With PET-OMat-S (machine-learned potential), we obtain for B1 Si2 Ti6 in P-62m a volume of 14.7 Å3/atom. When it is measured, the volume is 14.86 Å³/atom (diffraction).
Calculations on Hf1 O8 Si1 Zr2 in C222 with SevenNet-0 (machine-learned potential) (remark: without LO-TO splitting) yield a highest optical phonon frequency at Γ of 830 1/cm.
With PBE, we obtain for Al2PAs in Cm (+1% uniaxial strain along [100]) a volume of 22.6 Å3/atom.
Calculations on Ag1 Al2 Co1 in P4/mmm (using the CoCuAl2 cell parameters) with PET-OMat-S (machine-learned potential) (remark: without LO-TO splitting) yield a highest optical phonon frequency at Γ of 418 1/cm.
With GW (G₀W₀@PBE), we obtain for ordered Zr0.75Hf0.25O2 in P-4m2 a computed E_g of 5.69 eV.
With LDA, we obtain for Br6 K2 Se1 in Fm-3m (2 GPa) a volume of 26.6 Å3/atom. Measurements on Br6 K2 Se1 (Fm-3m) at ambient pressure find a volume of 30.91 Å³/atom (diffraction).
With PBE, we obtain for Co1 Fe2 Mn1 Ni8 in P4/mmm (-4.5% [001] uniaxial strain) a density of states N(E) averaged over approximately E_F ± 0.4 eV of 0.893 states/eV per atom, a near-E_F spin polarization of -44.36 %, a maximum local spin moment of 3.101 μB, a total energy per atom referenced to zero strain of 11.74 meV atom⁻¹ and a σ (uniaxial, tension positive) of -6.860 GPa.
With PBEsol, we obtain for hexagonal-diamond Ge in P63/mmc a volume of 22.8 Å3/atom. Experiment gives Ge (Fd-3m) a volume of 22.64 Å³/atom (298 K, diffraction).